Computed values

| compound | system | functional | atomic volume [A^3/atom] | experimental value |
|---|---|---|---|---|
| C49 hafnium digermanide | -0.75% equibiaxial strain in (001) | r2SCAN | 17.6 | unstrained HfGe2 (Cmcm): volume = 18.03 Å³/atom (diffraction) |